Calculated properties

1. SrPbO2 in Pma2: PBEsol density 7.807 g/cm³, mean distance to the nearest neighbour 2.340 Å, lattice constant a 5.062 Å, lattice constant b 5.327 Å, lattice constant c 5.156 Å, mean distance from the Sr site to its 6 nearest neighbours 2.606 Å
2. KRbPb2O3 in R-3m: LDA density 6.316 g/cm³, mean distance to the nearest neighbour 2.380 Å, lattice constant a 6.154 Å, lattice constant c 14.11 Å, mean distance from the Pb site to its 3 nearest neighbours 2.127 Å
3. Sn4TeS3Se4 in P3m1: PBEsol density 5.482 g/cm³, mean distance to the nearest neighbour 2.660 Å, lattice constant a 7.571 Å, lattice constant c 6.190 Å, mean distance from the Sn site to its 6 nearest neighbours 2.690 Å
4. ZnSn3O4 in P4mm: PBE+D3(BJ) density 5.863 g/cm³, mean distance to the nearest neighbour 2.101 Å, lattice constant a 5.432 Å, lattice constant c 4.661 Å, mean distance from the Zn site to its 4 nearest neighbours 2.021 Å
5. Ni2HgSn in P-3m1: PBEsol density 10.78 g/cm³, mean distance to the nearest neighbour 2.601 Å, lattice constant a 5.187 Å, lattice constant c 8.658 Å
6. Ni2NBr in P3m1: PBEsol density 6.366 g/cm³, mean distance to the nearest neighbour 1.960 Å, lattice constant a 3.237 Å, lattice constant c 6.073 Å, mean distance from the Ni site to its first shell of neighbours 1.839 Å
7. NaNbO2 in P6_3/mmc: PBE density 5.519 g/cm³, mean distance to the nearest neighbour 2.203 Å, lattice constant a 2.971 Å, lattice constant c 11.64 Å, shortest distance from Nb to another atom 2.154 Å [observed: a = 2.955, c = 11.647 Å (diffraction)]
8. Ge3S2Se in Immm: PBEsol density 5.030 g/cm³, mean distance to the nearest neighbour 2.678 Å, lattice constant a 3.826 Å, lattice constant b 5.423 Å, lattice constant c 11.48 Å, mean distance from the Ge site to its 6 nearest neighbours 2.709 Å
9. InAsO4 in P3_121: PBEsol density 4.661 g/cm³, mean distance to the nearest neighbour 1.768 Å, lattice constant a 5.073 Å, lattice constant c 12.17 Å, mean distance from the In site to its 4 nearest neighbours 2.057 Å
10. V2S5 in I4/mmm, 1.5 GPa: PBE density 2.187 g/cm³, mean distance to the nearest neighbour 2.185 Å, shortest distance from V to another atom 2.130 Å [observed: V2S5 (phase not stated) at ambient pressure: density = 3 g/cm³ (288 to 298 K)]
11. rock-salt GeS in Fm-3m: r2SCAN density 4.447 g/cm³, mean distance to the nearest neighbour 2.694 Å, lattice constant a 5.387 Å, mean distance from the S site to its 6 nearest neighbours 2.694 Å [observed: GeS (amorphous): density = 3.31 g/cm³ (red-brown form, specific gravity)]
12. InN in P6_3/mmc: PBE density 8.015 g/cm³, mean distance to the nearest neighbour 2.374 Å, lattice constant a 3.290 Å, lattice constant c 5.693 Å, shortest distance from In to another atom 2.374 Å [observed: InN (hexagonal, P63mc): density = 6.88 g/cm³ (298 K)]
13. Mg2ZnCl6 in C2/m: PBE+D3(BJ) density 2.768 g/cm³, mean distance to the nearest neighbour 2.484 Å, lattice constant a 18.63 Å, lattice constant b 3.595 Å, lattice constant c 6.201 Å, β of the conventional cell 109.3 °
14. CaZrO3 in I4/mcm: PBE density 4.426 g/cm³, mean distance to the nearest neighbour 2.171 Å, lattice constant a 5.701 Å, lattice constant c 8.280 Å, shortest distance from Zr to another atom 2.070 Å [observed: CaZrO3 (perovskite type, Pnma): density = 4.621 g/cm³ (X-ray cell volume)]
15. Y2ScGaN4 in R-3m: PBE density 5.716 g/cm³, mean distance to the nearest neighbour 2.302 Å, lattice constant a 3.325 Å, lattice constant c 31.73 Å, mean distance from the Ga site to its 6 nearest neighbours 2.249 Å
16. Al2AsP in P-4m2: PBE density 2.996 g/cm³, mean distance to the nearest neighbour 2.418 Å, lattice constant a 3.972 Å, lattice constant c 5.616 Å, mean distance from the Al site to its 4 nearest neighbours 2.433 Å
17. InAlO3 in R32, R32-type order, 88% pairs of dissimilar atoms: PBE density 5.767 g/cm³, mean distance to the nearest neighbour 1.969 Å, lattice constant a 5.217 Å, lattice constant c 27.82 Å
18. 2H-WTe2 in P63/mmc: rVV10 density 9.126 g/cm³, mean distance to the nearest neighbour 2.768 Å, lattice constant a 3.597 Å, lattice constant c 14.26 Å, mean distance from the Te site to its 3 nearest neighbours 2.768 Å [observed: WTe2 (Pmn21): density = 9.43 g/cm³]
19. HgZnSe2 in R3m: PBE density 6.495 g/cm³, mean distance to the nearest neighbour 2.561 Å, lattice constant a 4.234 Å, lattice constant c 41.89 Å, mean distance from the Se site to its 4 nearest neighbours 2.605 Å
20. NaCl-type CdS: PBE+D3(BJ) density 5.997 g/cm³, mean distance to the nearest neighbour 2.715 Å, lattice constant a 5.429 Å, shortest distance from Cd to another atom 2.715 Å [observed: a = 5.464 Å (powder); CdS (hexagonal, P63mc): density = 4.826 g/cm³ (single crystal, 298 K)]
21. Ge2Bi4Se3Te5 in R3m: rev-vdW-DF2 density 7.228 g/cm³, mean distance to the nearest neighbour 2.969 Å, lattice constant a 4.262 Å, lattice constant c 81.33 Å, mean distance from the Bi site to its 6 nearest neighbours 3.099 Å
22. SnGe in P63mc: PBE density 5.304 g/cm³, mean distance to the nearest neighbour 2.686 Å, lattice constant a 4.381 Å, lattice constant c 7.208 Å, mean distance from the Sn site to its 4 nearest neighbours 2.690 Å
23. Sr2TiNbO6 in P4/mmm: PBE density 5.321 g/cm³, mean distance to the nearest neighbour 2.149 Å, lattice constant a 4.006 Å, lattice constant c 8.013 Å, mean distance from the Ti site to its 5 nearest neighbours 2.000 Å
24. NaScSTe in R3m, R3m-type order, 50% pairs of dissimilar atoms: PBE density 3.893 g/cm³, mean distance to the nearest neighbour 2.774 Å, lattice constant a 8.157 Å, lattice constant c 20.22 Å
25. GaAl2BN4 in P1: PBE (remark: doubtful: the cells may differ in a second way, such as a distortion that only some of them made, so their differences needn't come from the stated change) density 3.901 g/cm³, mean distance to the nearest neighbour 1.676 Å, lattice constant a 5.173 Å, lattice constant b 5.534 Å, lattice constant c 6.737 Å
26. VWN2 in R-3m: PBEsol (remark: doubtful) density 11.79 g/cm³, mean distance to the nearest neighbour 2.076 Å, lattice constant a 2.926 Å, lattice constant c 14.97 Å, mean distance from the V site to its 6 nearest neighbours 2.051 Å
27. Sc2InGaO6 in P1, P1-type order, 57% pairs of dissimilar atoms: PBE density 4.923 g/cm³, mean distance to the nearest neighbour 1.988 Å, lattice constant a 6.047 Å, lattice constant b 6.408 Å, lattice constant c 7.253 Å
28. InAl5N3As3 in P3m1: PBE density 4.210 g/cm³, mean distance to the nearest neighbour 2.113 Å, lattice constant a 3.306 Å, lattice constant c 21.52 Å, mean distance from the As site to its 4 nearest neighbours 2.661 Å
29. MoReSe4 in P-6m2: PBE+D3(BJ) density 8.521 g/cm³, mean distance to the nearest neighbour 2.527 Å, lattice constant a 3.264 Å, lattice constant c 12.63 Å, mean distance from the Se site to its 3 nearest neighbours 2.527 Å
30. InNbS4 in R-3m, at 20 GPa: PBEsol density 5.999 g/cm³, mean distance to the nearest neighbour 2.462 Å, shortest distance from In to its first shell of neighbours 2.616 Å, longest distance from In to its first shell of neighbours 2.616 Å, change in volume -21.65 %
31. Ag2CO3 in C2/c: PBE density 5.021 g/cm³, mean distance to the nearest neighbour 1.563 Å, lattice constant a 7.763 Å, lattice constant b 9.495 Å, lattice constant c 6.257 Å, β of the conventional cell 127.7 ° [observed: Ag2CO3 (P21/m): density = 6070 kg/m³]
32. LaAgOSe in P3m1: PBE density 5.940 g/cm³, mean distance to the nearest neighbour 2.478 Å, lattice constant a 4.239 Å, lattice constant c 6.141 Å, mean distance from the Se site to its 3 nearest neighbours 2.539 Å